Calculated properties

CIn4N3 in Pm-3m, #221; MACE-MPA-0 (machine-learned potential); compression modulus: 169 GPa
CN2Ta2Ti in P-6m2, #187; DFT (r2SCAN); net spin moment: 0.24 μB/atom
InGa2AlSb4 in Cm, +1.5% uniaxial strain along [100]; DFT (PBE); average volume per atom: 31.9 A^3/atom
O2Ti in P42/nmc, #137; GW (G0W0 from PBE); theoretical smallest valence-to-conduction band gap at the same k-point: 3.866 eV; vs experimental value: O2Ti (anatase, I41/amd): smallest direct gap = 3.5 eV
C2CrTa in R-3m, #166, in the ferromagnetic phase; DFT (LDA); net spin moment: 0.28 μB/atom
PtW3 in Cmmm, #65, under an applied pressure of 4.5 GPa; PW91; mean density of states in a window of roughly ±0.2 eV centred on EF: 0.546 states/eV per atom; average electron speed at the Fermi level: 5.698 10⁵ m/s
LiMg2Zn in Fm-3m, #225; DFT (PBE); formation energy: -0.14 eV atom⁻¹
Ge3Ni3TaTi2 in Amm2, #38; DFT (PBE); formation energy: -0.56 eV atom⁻¹
ThCr2Si2-type As2BaFe2, (001)-plane biaxial strain: +2%; DFT (PBEsol); mean density of states in a window of roughly ±0.2 eV centred on EF: 0.533 states/eV per atom; E(ε) − E(0): 5.931 meV per atom; average in-plane normal stress (+ tensile, − compressive): 2.632 GPa
NiAs-type BiNi, (11-20)-plane biaxial strain: +1.6%; DFT (PBEsol); cell parameter a: 4.137 Å; cell length c: 5.252 Å; density: 11.62 g/cc; average nearest-neighbour interatomic distance: 2.663 Å; minimum first-shell coordination distance d_min of Ni: 2.626 Å; distance from Ni to its farthest first-shell neighbor: 2.724 Å; vs experimental value: unstrained BiNi (NiAs type, P63/mmc): a = 4.072, c = 5.345 Å
CdI2, 2D slab; MACE-MPA-0 (machine-learned potential) (remark: without LO-TO splitting); highest Γ-point phonon frequency: 133 cm-1
Al7Co2Cu3Ru2 in P4mm, #99, under an applied pressure of 9 GPa; DFT (PBE); average volume per atom: 12.3 A^3/atom
TaTiVZr in Pmm2, #25; DFT (PBE); mean density of states in a window of roughly ±0.2 eV centred on EF: 1.459 states/eV per atom; average electron speed at the Fermi level: 2.924 10⁵ m/s
FeNbO6Pb2 in P4/mmm, #123, (100)-plane biaxial strain: +0.75%; DFT (PBEsol); cell length c: 7.966 Å; density: 8.764 g/cc; average nearest-neighbour interatomic distance: 2.106 Å; minimum first-shell coordination distance d_min of O: 1.968 Å; distance from O to its farthest first-shell neighbor: 2.007 Å; εzz (z normal to the (100) plane): -0.452 %; vs experimental value: unstrained PbNb0.5Fe0.5O3 (alloy, rhombohedral perovskite, R3m): density = 8.47 g/cm³ (ceramic, 298 K, X-ray density, X-ray diffraction)
Ba2O4Sn in I4/mmm, #139; DFT (PBEsol); average volume per atom: 16.5 A^3/atom; vs experimental value: volume = 16.17 Å³/atom (diffraction)
GeO4Ti in P-4m2, #115; DFT (PBEsol) (remark: doubtful: it includes the strain energy of another functional's geometry); formation energy: -2.28 eV atom⁻¹
TaW in Cmmm; DFT (PBE); formation energy: -0.06 eV atom⁻¹
LaMnZn2 in P4/mmm, #123, (001)-plane biaxial strain: -1.5%; SevenNet-l3i5 (machine-learned potential); average volume per atom: 18.9 A^3/atom
Lu2N3Y in Immm, #71; SevenNet-0 (machine-learned potential) (remark: without LO-TO splitting); highest Γ-point phonon frequency: 481 cm-1
ordered W0.5Mo0.5 in Cmmm, #65, (100)-plane biaxial strain: -1%; EAM (force field); E(ε) − E(0): 5.405 meV per atom; average in-plane normal stress (+ tensile, − compressive): -5.470 GPa
Fe2GaMn in I4/mmm, #139; DFT (PBEsol); formation energy: -0.11 eV atom⁻¹
LaP2Pd2 in I4/mmm, #139; DFT (LDA); mean density of states in a window of roughly ±0.2 eV centred on EF: 0.303 states/eV per atom
TiN in Fm-3m, on the lattice of TiC; DFT (PBE); mean density of states in a window of roughly ±0.2 eV centred on EF: 0.443 states/eV per atom; average electron speed at the Fermi level: 6.801 10⁵ m/s
MoTi in C2/m, #12, under uniaxial strain of +2.25% in the [001] direction; DFT (LDA); average volume per atom: 15.3 A^3/atom
La2O6RuSc in I4/m, #87, constrained to the La2RuAlO6 lattice; DFT (PBEsol); net spin moment: 0.10 μB/atom
H3MnNa in Pm-3m, #221, (111)-plane biaxial strain: -0.75%; hybrid DFT (HSE06) (remark: not the ground state); net spin moment: 0.00 μB/atom
InN6Sc5 in P4/mmm, #123; DFT (PBEsol); cell parameter a: 3.181 Å; cell length c: 13.57 Å; density: 5.123 g/cc; average nearest-neighbour interatomic distance: 2.224 Å
AsNbPRb2 in Immm, #71; DFT (PBEsol); electronic density of states at the Fermi level N(EF): 1.907 states/eV per atom
Al2Ga3InN6 in P3m1, #156, (0001)-plane biaxial strain: +1.5%; PET-OMAD-S (machine-learned potential); E(ε) − E(0): 5.897 meV per atom; average in-plane normal stress (+ tensile, − compressive): 5.223 GPa
ordered Si0.5Ge0.5 in Ama2, #40; Tersoff (force field); lowest optical phonon frequency at Γ (imaginary shown as negative): 125.7 cm-1
GaN in P63/mmc, at 10 GPa; GW (G0W0 from PBE); theoretical smallest valence-to-conduction band gap at the same k-point: 2.981 eV; vs experimental value: GaN (2H, P63mc) at ambient pressure: band gap = 3.44 eV (direct)
ordered Mg0.5Cd0.5S0.5Te0.5 in P3m1, #156, +3% biaxial strain parallel to (0001), zero out-of-plane strain; PET-OMAD-S (machine-learned potential) (remark: without LO-TO splitting); highest Γ-point phonon frequency: 315 cm-1